{"formula": "Zn2SiO5", "sg": "Cm", "case": "Cu substituting for Zn, 1 in 8", "xc": "HSE06 hybrid DFT", "lattice parameter a [angstrom]": 7.614, "lattice constant b [angstrom]": 11.21, "lattice constant c [angstrom]": 5.120, "average bond length at the dopant site (4 nearest neighbors) [angstrom]": 1.971, "atomic volume change ΔΩ/Ω_0 [%]": -0.403}
{"formula": "Nb3Br8", "case": "2D sheet", "xc": "r2SCAN meta-GGA", "remark": "doubtful", "workfunction [eV]": 4.52}
{"formula": "Ru2BiScO6", "sg": "#146", "case": "Hf_{Sc}, site fraction 1/4", "xc": "r2SCAN+SOC", "remark": "doubtful: the average over energy may be far from the value at the Fermi level itself, and can even change the other way", "average DOS within approximately ±0.4 eV of the Fermi level [states/eV per atom]": 0.553}
{"formula": "SnCaO3 (100) surface", "sg": "#62", "case": "8.5 Å thin film", "lab value": "bulk SnCaO3 (Pnma): optical gap 4.44 eV (at an unstated temperature)", "xc": "HSE06 hybrid DFT", "calculated energy band gap [eV]": 3.20}
{"formula": "Al8Cu3Ag2", "sg": "#65", "case": "Pt_{Ag}, site fraction 1/4", "xc": "r2SCAN meta-GGA", "average DOS within approximately ±0.4 eV of the Fermi level [states/eV per atom]": 0.243}
{"formula": "Ru4NbY3", "sg": "#123", "case": "neutral V_{Ru} (9-fold site), supercell of 32 atoms", "xc": "r2SCAN meta-GGA", "average nearest-neighbor outward relaxation at the defect site [angstrom]": -0.034, "maximum host-atom displacement [angstrom]": 0.155}
{"formula": "ZrHfC (11-20) surface", "sg": "#156", "case": "6.5 Å thin film", "xc": "HSE06 hybrid DFT", "workfunction [eV]": 3.17}
{"formula": "Cu2ZnSiSe4", "sg": "Pmn21", "case": "Cr substituting for Si, 1 in 4", "xc": "DD-PBE0", "calculated HOMO-LUMO energy gap ΔE_HL [eV]": 0.625, "total spin magnetic moment of the cell [Bohr magnetons]": 2, "maximum atom-resolved spin moment [Bohr magnetons]": 2.609}
{"formula": "β-GaSe", "sg": "P63/mmc", "case": "V substituting for Ga, 1 in 16", "xc": "DFT (PBEsol)", "total spin magnetic moment of the cell [Bohr magnetons]": 2, "maximum atom-resolved spin moment [Bohr magnetons]": 2.335}
{"formula": "ZnTl2F4 (100) surface", "sg": "#139", "case": "10.3 Å thin film", "xc": "HISS", "calculated energy band gap [eV]": 4.68}
{"formula": "MoW2NbS8", "sg": "#25", "case": "neutral Nb_{i}, 24-atom host supercell, chemical potentials taken from the elemental phases", "xc": "MS-B86bl", "remark": "doubtful: it includes the strain energy of another functional's geometry", "formation energy [eV]": 0.46}
{"formula": "cation-ordered rock-salt NbLi3O4", "case": "Hf_{Nb}, site fraction 1/4", "xc": "HSE06 hybrid DFT", "calculated widest band gap in the vicinity of the Fermi level [eV]": 4.928, "calculated HOMO-LUMO energy gap ΔE_HL [eV]": 0.000, "total spin magnetic moment of the cell [Bohr magnetons]": 1, "maximum atom-resolved spin moment [Bohr magnetons]": 0.217}
{"formula": "Al2W3Ta3", "sg": "#155", "xc": "r2SCAN meta-GGA", "atomic volume [Å³/atom]": 16.3}
{"formula": "MgPSe3", "case": "Si_{P} in a sheet, 12.5% Si doping", "xc": "r2SCAN meta-GGA", "maximum atom-resolved spin moment [Bohr magnetons]": 0.076}
{"formula": "Ti4C3O", "sg": "#166", "case": "neutral V_{Ti} (next to 6 C), 32-atom host supercell, chemical potentials taken from the elemental phases", "xc": "DFT (PBEsol)", "formation energy [eV]": 7.49}
{"formula": "Pt3Ti2Zr3", "sg": "#193", "case": "neutral Ti_{i}, supercell of 32 atoms", "xc": "DFT (PBEsol)", "average DOS within approximately ±0.4 eV of the Fermi level [states/eV per atom]": 1.062}
{"formula": "HgAg3Nb6", "sg": "#38", "xc": "HISS", "atomic volume [Å³/atom]": 17.9}
{"formula": "CuBaAsS4", "sg": "#82", "case": "neutral As_{Cu}, supercell of 28 atoms", "xc": "HSE06 hybrid DFT", "calculated widest band gap in the vicinity of the Fermi level [eV]": 1.843, "calculated HOMO-LUMO energy gap ΔE_HL [eV]": 0.000}
{"formula": "CrSeI", "sg": "#11", "xc": "r2SCAN+rVV10", "direction-averaged hole mass m_h (harmonic mean) [mₑ]": 1.054, "maximum atom-resolved spin moment [Bohr magnetons]": 3.094}
{"formula": "AgLa2F8 (010) surface", "sg": "#12", "case": "16.9 Å thin film", "xc": "r2SCAN+SOC", "calculated energy band gap [eV]": 0.00}
{"formula": "Sn3Zr5S", "sg": "#193", "case": "neutral V_{Zr} (17-fold site), supercell of 36 atoms", "xc": "HISS", "average DOS within approximately ±0.4 eV of the Fermi level [states/eV per atom]": 0.362}
{"formula": "CdGa4Sb4Se", "sg": "Cm", "case": "S substituting for Sb (site 2 of 4), 1 in 12", "xc": "r2SCAN meta-GGA", "lattice parameter a [angstrom]": 7.527, "lattice constant b [angstrom]": 4.325, "lattice constant c [angstrom]": 17.77, "average bond length at the dopant site (4 nearest neighbors) [angstrom]": 2.519, "atomic volume change ΔΩ/Ω_0 [%]": -0.725}
{"formula": "PtTiSe4", "case": "Nb_{Ti} in a sheet, site fraction 1/6", "xc": "r2SCAN+SOC", "remark": "doubtful: it includes the strain energy of another functional's geometry", "substitutional energy [eV]": 1.41}
{"formula": "ordered Zr0.5Ti0.5Se2", "sg": "#10", "xc": "HSE06+D3(BJ)", "average DOS within approximately ±0.4 eV of the Fermi level [states/eV per atom]": 0.088}